With r2SCAN, we obtain for a (101)-oriented δ′-dititanium nitride surface (3.7-Å-thick slab) an electron work function of 2.88 eV.
With TASK, we obtain for a (110)-oriented MgCdSSe surface [#31] (10.8-Å-thick slab) a valence band maximum below the vacuum level of 6.30 eV.
Calculations on ZrPdPtSi2 [#119] with LDA yield a calculated VBM–CBM gap of 0.00 eV.
With r2SCAN, we obtain for Hf2NbAl [Cmcm] a calculated VBM–CBM gap of 0.00 eV.
Calculations on Bi_Ni in Mg3NiO4 [#221] (1 out of 8) with r2SCAN+rVV10 (remark: doubtful: the moment doesn't fit the electron count, so bands are partly filled on this k-mesh) yield a net μ_spin per cell of 1.519 μ_B and a maximum site-projected spin moment of 1.516 μ_B.
With r2SCAN, we obtain for TaRhCu3Ni [#160] a mean density of states in a window of roughly ±0.4 eV centred on EF of 0.580 states/eV per atom, a modulus of rigidity (Hill average) of 96.09 GPa, an aggregate Young's modulus Y (VRH) of 252.5 GPa, an E_mix (ref. TaRhNi4 and TaRhCu4, both F-43m) of 13.89 meV/atom, a VRH Poisson's ratio of 0.314 and a longitudinal sound speed in the polycrystalline material of 5.456 km s⁻¹.
With SevenNet-l3i5 (machine-learned potential), we obtain for PdSe (palladium(II) selenide) [#194] an atomic volume of 19.0 Å^3/atom. Experiment gives PdSe (P42/mbc) a volume of 19.50 Å³/atom (153 K, diffraction).
Calculations on a (110)-oriented InGa2Sb3 surface [#20] (12.0-Å-thick slab) with r2SCAN (remark: doubtful: it includes the strain energy of another functional's geometry) yield a specific surface energy of 0.36 J/m^2.
With AM05, we obtain for VCr4Mo2 [#12] a mean density of states in a window of roughly ±0.4 eV centred on EF of 0.655 states/eV per atom.
Calculations on the (100) surface of YHOSe [P21/m] (10.3 Å film) with PBEsol yield a calculated VBM–CBM gap of 2.18 eV.
With r2SCAN, we obtain for a (11-20)-oriented MgZn2P2 surface [#164] (7.8-Å-thick slab) a valence band maximum below the vacuum level of 4.82 eV.
Calculations on Ca2Ta3NbRu6 [I4mm] with AM05 (remark: doubtful: it includes the strain energy of another functional's geometry) yield a heat of formation of -0.23 eV atom⁻¹.
Calculations on Ga5P2Sb3 [Imm2] with r2SCAN yield a hole effective mass mh* harmonically averaged over directions of 0.113 m_0.
Calculations on the (311) surface of Ta [Im-3m] (6.4 Å film) with ADP (force field) yield a specific surface energy of 3.18 J/m^2. In the lab, Ta (bcc, Im-3m) shows a mean surface energy of 2.9 J/m² (value for 0 K).
With PBEsol, we obtain for the (100) surface of TiNbGe2Si2 [C2] (4.3 Å film) a mean density of states in a window of roughly ±0.2 eV centred on EF of 0.516 states/eV per atom.
Calculations on Mn substituting for Ru in LiLa2RuO6 [C2/m] (1 in 4) with r2SCAN (remark: not the ground state) yield a substitutional energy of -1.89 eV.
With HSE06, we obtain for P_Ag in chalcopyrite silver indium telluride (with 12.5% phosphorus) (remark: doubtful) a calculated largest energy gap near the Fermi level of 0.477 eV. Measurements on undoped AgInTe2 (chalcopyrite, I-42d) find a band gap of 0.96 eV.
Calculations on Vac_Cd^{×} (site 2 of 2) in Mg3Cd2ZnSe6 [#156] (48-atom simulation cell) with PBEsol yield a net μ_spin per cell of 0.059 μ_B and a maximum site-projected spin moment of 0.017 μ_B.
Calculations on Hg_Zn in ScZr2Rh4Zn [#166] (1 out of 4) with PBEsol yield a substitutional energy of 0.53 eV.
With PBEsol+D3(BJ), we obtain for the (11-20) surface of BaGaAl [P-6m2] (8.9 Å film) (remark: doubtful) a mean density of states in a window of roughly ±0.2 eV centred on EF of 0.599 states/eV per atom.
Calculations on the (010) surface of BaPt2InSn [P21/m] (9.3 Å film) with HSE06 yield a mean density of states in a window of roughly ±0.2 eV centred on EF of 0.407 states/eV per atom.
With HSE06, we obtain for a (010) thin film of Rh3CuZn2 (approximately 13 Å thick, {110} in cubic notation) a calculated VBM–CBM gap of 0.00 eV.
Calculations on Se_P in NpP (neptunium monophosphide) [#225] (with 12.5% selenium) with PBEsol yield a mean density of states in a window of roughly ±0.4 eV centred on EF of 2.987 states/eV per atom, a spin polarisation of the electronic states near the Fermi level of 84.63 %, a net μ_spin per cell of 29.51 μ_B and a maximum site-projected spin moment of 3.207 μ_B.
With r2SCAN, we obtain for Ti2NbAl5 [#139] a mean density of states in a window of roughly ±0.4 eV centred on EF of 0.547 states/eV per atom.